Calculated properties

Crystal & Space group & experimental value & Functional & Volume [A^3/atom] \\
\hline
LiO2 & C2/m & LiO2 (Fm-3m): volume = 8.59 Å³/atom (diffraction) & optB86b-vdW & 11.1 \\
Tl$_2$BaTe$_4$ & I422, No. 97 & - & r2SCAN+rVV10 & 37.6 \\